First-principles data

| compound | space group | functional | remark | result | lab value |
|---|---|---|---|---|---|
| monoclinic CaCdH2O2F2 | #6 | HSE06 | - | calculated band gap E_g 5.02 eV | - |
| CaScZn4 | Pmmm | r2SCAN+D3(BJ) | - | average volume per atom 18.3 A^3/atom | - |
| monoclinic CuNiGe3O8 | #8 | HSE06 | without LO-TO splitting | highest-frequency Γ mode without LO–TO splitting 763 cm⁻¹ | - |
| monoclinic AgTlTe2 | #12 | PBEsol | - | average volume per atom 27.1 A^3/atom | AgTlTe2 (I-4m2): volume = 29.23 Å³/atom (diffraction) |
| HgAg2I4 | I-42m | PBEsol | - | lowest zone-center optical phonon frequency (negative if imaginary) 30.21 cm⁻¹ | - |
| tetragonal Hf3VCN3 | #107 | HSE06 | not the ground state | electronic density of states near the Fermi level (within about 0.2 eV) 0.109 states/eV per atom; spin polarization near the Fermi level -57.95 %; maximum spin magnetic moment on a single atom 2.052 μB | - |
| trigonal SrGa2H2 | #164 | HSE06 | - | electronic density of states near the Fermi level (within about 0.2 eV) 0.025 states/eV per atom | - |
| tetragonal Ti2PtSi2 | #127 | BLYP | - | formation energy from the elements -0.71 eV per atom | - |